Li2(OH)I (Pnma): theory against experiment

### Volume
| source | value | notes |
|---|---|---|
| HSE06+D3 | 17.6 Å³/atom | calculated |
| DFT (PBE) | 19.65 Å³/atom | calculated |
| LAK | 19.08 Å³/atom | calculated |
| RPBE | 21.16 Å³/atom | calculated |
| r2SCAN+rVV10 | 18.59 Å³/atom | calculated |
| MACE-MPA-0 (machine-learned potential) | 20.29 Å³/atom | calculated |
| r2SCAN meta-GGA | 19.13 Å³/atom | calculated |
| DFT (PBEsol) | 18.72 Å³/atom | calculated |
| SevenNet-l3i5 (machine-learned potential) | 19.82 Å³/atom | calculated |
| PBE+D3(BJ) | 18.31 Å³/atom | calculated |
| experiment | 19.12 Å³/atom | diffraction |